Computed values

CaIn [Pm-3m, no. 221], +2% strain along the [111] axis, no transverse cell relaxation
functional: DFT (PBE)
density of states within about 0.2 eV of the Fermi energy: 0.507 states/eV per atom
mean Fermi velocity ⟨v_F⟩: 8.707 10⁵ m/s
total energy per atom referenced to zero strain: 2.487 meV/atom
longitudinal stress in uniaxial tension (+) or compression (−): 1.420 GPa

Na2Hg2CTe [P-6m2]
functional: vdW-DF-cx
remark: doubtful: it relaxed to a cell whose proportions differ from the given one's by over 8%
density of states within about 0.2 eV of the Fermi energy: 0.404 states/eV per atom

germanium carbide (GeC) [P3m1, no. 156], biaxially strained by -4.5% in the (0001) plane
functional: HSE06@PBE
calculated minimum direct band gap: 4.250 eV

Ge5SiP6, 2D sheet
functional: HSE06+D3(BJ)
IP: 6.1 eV

manganese diboride (MnB2) [P6/mmm, no. 191]
functional: DFT (PBEsol)
remark: not the ground state
density of states within about 0.2 eV of the Fermi energy: 0.309 states/eV per atom
mean Fermi velocity ⟨v_F⟩: 4.990 10⁵ m/s
spin polarization near the Fermi level: -2.21 %
highest spin magnetic moment among all atomic sites: 1.698 μB
lab value: ordered moment 2.6 μB (for Mn, 77 K)

Sr2HfZrO6 [Amm2, no. 38], pressure: 8 GPa
functional: DFT (PBE)
a: 8.186 Å
lattice constant b: 5.788 Å
cell parameter along the c axis: 5.794 Å
ρ: 6.545 g/cm³
mean NN distance: 2.182 Å
distance from zirconium to the closest atom in its first coordination shell: 2.030 Å

luzonite Ga3AlAs4 [P-43m]
functional: mBJ
harmonic average of the effective mass of holes over crystal directions: 0.211 m_0

ordered Hf0.5Ti0.5N [P-3m1, no. 164]
functional: r2SCAN meta-GGA
remark: doubtful
density of states within about 0.2 eV of the Fermi energy: 0.334 states/eV per atom

CsBa2AsCl2 [P-6m2]
functional: DFT (PBE)
C33: 40.12 GPa
C44: 7.49 GPa

Ti2W5 [Fmmm, no. 69], ε_[100] = +2%, uniaxial
functional: DFT (PBEsol)
volume per atom: 16 Å³ per atom

gallium telluride (GaTe) [P63mc, no. 186]
functional: PET-OMat-S+D3(BJ) (machine-learned potential)
volume per atom: 30 Å³ per atom
lab value: GaTe (C2/m): volume 29.94 Å³/atom (diffraction)

Na6BiAs [P4/mmm, no. 123]
functional: DFT (PBEsol)
heat of formation: -0.4 eV atom⁻¹

Al2SeS, sheet
functional: PET-MAD-S 1.6 (machine-learned potential)
mean in-plane stiffness (2D Young's modulus): 80.30 N/m

Ge7C [P3m1, no. 156], biaxially strained by -0.8% in the (0001) plane
functional: DFT (PBEsol)
total energy per atom referenced to zero strain: 1.645 meV/atom
direction-averaged in-plane stress σ_ip (positive for tension): -1.501 GPa

MoSeTe [P-6m2, no. 187], biaxially strained by +3.6% in the (0001) plane
functional: DFT-LDA
remark: doubtful: the gap is so narrow that the bands may be crossed or inverted
calculated bandgap: 0.1 eV

CdCuO2 [P-4m2]
functional: SevenNet-l3i5 (machine-learned potential)
remark: without LO-TO splitting
highest-frequency Γ mode without LO–TO splitting: 520 1/cm

α-TeVO4, ε_[100] = +3%, uniaxial
functional: DFT (PBE)
longest V bond length in the first coordination shell: 2.084 Å
mean ε_trans: -0.479 %

Hf3InN4 [Pm-3m, no. 221]
functional: DFT (PBE)
K_0: 226 GPa

Cu2OF2 [C2/m]
functional: rev-vdW-DF2
ρ: 5.128 g/cm³
mean NN distance: 1.895 Å
a: 5.694 Å
cell parameter along the c axis: 5.402 Å
β (conventional cell): 115.3 degrees
mean radius of the first coordination shell around the copper site: 1.928 Å

lanthanum lutetium oxide (LaLuO3) [P3m1, no. 156], biaxially strained by +1% in the (0001) plane
functional: MACE-MPA-0+D3(BJ) (machine-learned potential)
total energy per atom referenced to zero strain: 2.155 meV/atom
direction-averaged in-plane stress σ_ip (positive for tension): 2.380 GPa

Sr2SnZrO6 [Fm-3m, no. 225]
functional: DFT (PBEsol)
volume per atom: 14 Å³ per atom

chalcopyrite copper gallium telluride
functional: PBEsol+D3
volume per atom: 26 Å³ per atom

CrFe2CoNi8 [P4/mmm]
functional: DFT (PBE)
magnetic moment per atom: 1.0 μB/atom

Sr2ZrTiO6 [P4mm, no. 99]
functional: optB86b-vdW
remark: doubtful: it includes the strain energy of another functional's geometry
heat of formation: -3.4 eV atom⁻¹

LiCu7O4 [C2/m, no. 12]
functional: PBE+D4
electron effective mass m*: 2.67 m_0

MgCr4O8 [F-43m, no. 216], opposite spins on successive (001) layers
functional: AM05
magnetic moment per atom: 0.0 μB/atom

HfSi5N8 [Pm]
functional: DFT-LDA
remark: doubtful
electron effective mass m*: 0.98 m_0

PtNi3GeSi3 [Pm, no. 6], biaxially strained by -1% in the (001) plane
functional: MACE-MPA-0 (machine-learned potential)
volume per atom: 13 Å³ per atom

CuGaF2Cl2 [P4mm, no. 99]
functional: RPBE
density of states within about 0.2 eV of the Fermi energy: 0.221 states/eV per atom

rock-salt scandium bismuthide
functional: PET-OMat-S (machine-learned potential)
volume per atom: 28 Å³ per atom

low cristobalite (silica), ε_[110] = -1%, uniaxial
functional: DFT (PBEsol)
total energy per atom referenced to zero strain: 0.199 meV/atom
longitudinal stress in uniaxial tension (+) or compression (−): -0.492 GPa

ordered MoGe0.5Sn0.5 [P-6m2, no. 187], pressure: 4 GPa
functional: revTPSS
volume per atom: 16 Å³ per atom